formula	space group	system	theory	remark	result	measured
Sr2NiO2Cl2	I4/mmm	no spin	r2SCAN	-	calculated band gap 0.00 eV	-
N4Ta2TiV	P3m1, trigonal	-	PBEsol+DMFT	doubtful: differences from other cells or methods may come from unequal k-meshes, smearings or other settings	mass enhancement of the quasiparticles 1.161	-
CdFO2Sb	P21/m, monoclinic	-	HSEsol	-	calculated band gap 2.98 eV	-
Ba2Ir3Pt	Cm, monoclinic	-	PET-OMat-S (machine-learned potential)	-	energy of formation -0.19 eV per atom	-
Pt5Si2Y2	P4/mmm, tetragonal	-	PET-OMat-S (machine-learned potential)	-	elastic constant C44 79.95 GPa; Poisson's ratio (Hill average) 0.347; longitudinal speed of sound in a polycrystal 4.186 km/s; transverse speed of sound in a polycrystal 2.025 km/s; elastic Debye temperature 261.4 K	-
IrMn8	I4/mmm, tetragonal	-	SevenNet-l3i5 (machine-learned potential)	not the ground state	energy of formation -0.07 eV per atom	-
AlBPSb	Pm, monoclinic	-	MACE-MPA-0 (machine-learned potential)	-	volume 19.5 Å³ per atom	-
SrGeF	R-3m	+2.25% shear strain between [1-100] and [11-20]	PBEsol	-	hole mass (harmonic mean over directions) 0.915 m_e; energy relative to the unstrained cell 0.962 meV/atom; shear stress 0.799 GPa	-
Ti3Co5Al2	P4/mmm	-	PET-OMat-S (machine-learned potential)	-	shear modulus (Hill average) 77.02 GPa; Young's modulus (Hill average) 199.7 GPa; elastic constant C11 242.7 GPa; elastic constant C12 126.1 GPa; elastic constant C13 122.0 GPa; elastic constant C33 244.7 GPa	-
CO2	Pa-3	at 2 GPa	r2SCAN+D3(BJ)	-	volume 12.3 Å³ per atom	CO2 (Pa-3) at ambient pressure: volume 14.82 Å³/atom (150 K, diffraction)
Mg2O6SbSc	R3, rhombohedral	-	r2SCAN	-	energy of formation -2.81 eV per atom	-
Ca2La3YO8	Amm2	-	PBEsol	-	onset of strong absorption (10 per μm) 4.223 eV; reflectance at 589 nm 15.76 %; refractive index at 589 nm 2.316; extinction coefficient at 589 nm 0.000; refractive index at 193 nm 2.376; extinction coefficient at 193 nm 1.367	-